r2SCAN meta-GGA gives Cr₂YSi₂C [P4/mmm] (non-spin-polarized) a cell volume per atom of 13.5 Å³ per atom.
r²SCANh predicts that Ti₂Ba₃Li₄N₆ [P2₁/c] has a cell volume per atom of 14.9 Å³ per atom.
HSE06 hybrid DFT gives Fe₂EuLaO₆ [Pmn2₁] a cell volume per atom of 11.8 Å³ per atom.
r²SCAN+U gives FeBeCl₅ [C2/c] a cell volume per atom of 22.8 Å³ per atom.
r²SCAN+U+rVV10 predicts that VCuBr₄ [P2/c] has a cell volume per atom of 25.6 Å³ per atom.
r2SCAN meta-GGA gives Nb₂SrBa₂O₈ [P2₁/c] a cell volume per atom of 16.9 Å³ per atom.
DFT (PBE) gives Mn₂V [I4/mmm] a cell volume per atom of 11.5 Å³ per atom.
r²SCAN+rVV10 predicts that PdKTe [Pmma] has a cell volume per atom of 30.6 Å³ per atom.
r2SCAN meta-GGA gives CsZnN [Cmcm] a cell volume per atom of 30.2 Å³ per atom.
HSE06 hybrid DFT gives Li₄SeO₅ [C2/c] a cell volume per atom of 9.6 Å³ per atom.
r2SCAN meta-GGA gives RhPt₃KO₈ [R-3m] a cell volume per atom of 16.2 Å³ per atom.
DFT (PBE) predicts that In₄Au₁₁Eu₅ [I4] has a cell volume per atom of 23.3 Å³ per atom.
r2SCAN meta-GGA gives AlCdGeN₃ [Cc] a cell volume per atom of 12.1 Å³ per atom.
r2SCAN meta-GGA gives Ba₂H₅P₃O₁₀ [P1] (non-spin-polarized) a cell volume per atom of 13.4 Å³ per atom.
r2SCAN meta-GGA gives Au₈BaAs [Immm] a cell volume per atom of 21.2 Å³ per atom.
r2SCAN meta-GGA predicts that ZrFe4Co [F-43m] has a cell volume per atom of 13.4 Å³ per atom.
r2SCAN meta-GGA gives Fe2C [Pnnm] a cell volume per atom of 9.5 Å³ per atom.
r2SCAN meta-GGA predicts that Hf2Co2SbAs [I-42d] has a cell volume per atom of 17.2 Å³ per atom.
rev-vdW-DF2 gives ZrNF [Pmmn] a cell volume per atom of 13.0 Å³ per atom.
r²SCAN+rVV10 predicts that Pd₃BrCl₅ [P-1] has a cell volume per atom of 22.8 Å³ per atom.
r2SCAN meta-GGA gives Rb2HgF4 [P4/mmm] a cell volume per atom of 18.2 Å³ per atom.
r2SCAN meta-GGA predicts that ferroelectric SnPS₃ has a cell volume per atom of 24.7 Å³ per atom. Experiment gives it a volume of 22.86 Å³/atom (diffraction).
r²SCAN+U predicts that WVBa₂O₆ [Fm-3m] has a cell volume per atom of 13.2 Å³ per atom.
r²SCAN+rVV10 gives Cs2Se5 [P212121] (no spin) a cell volume per atom of 37.0 Å³ per atom.